Computed values

Calculations on bismuth orthophosphate (BiPO$_4$) (I4$_1$/amd) with PBEsol yield a V/N of 13.1 A^3/atom. As measured, BiPO4 (P21/m) has a volume of 13.44 Å³/atom (diffraction).